HSE03 gives Pd8Li (space group I4/mmm) (at the lattice parameters of Pd8Cu) a calculated band gap of 0.00 eV.
HSE06 predicts that TaCr3S8 (space group R-3m) (120° spin structure) has a calculated band gap of 0.00 eV.
SCAN gives CoBiO3 (space group Pm-3m) a calculated band gap of 0.43 eV. Experimentally, CoBiO3 (tetragonal perovskite, P4mm) has a band gap of 1.7 eV (powder, soft X-ray emission and absorption).
HSE06 gives RhSnS (space group P21/c) a calculated band gap of 0.57 eV.
SG4 gives BaSrRhGe (space group R3m) a calculated band gap of 0.00 eV.
HSE06 gives gupeiite (triiron silicide) (-2.4% uniaxial strain parallel to [001]) a calculated band gap of 0.00 eV. As measured, unstrained Fe3Si (Fm-3m) has a band gap of 0 eV (metallic, no gap).
DD-RSH-CAM gives Na2H4InO4Cl (space group P4/nmm) a calculated band gap of 7.67 eV.
LC-ωPBE predicts that ordered Ba0.5Sr0.5WO4 (space group I-4) has a calculated band gap of 11.81 eV.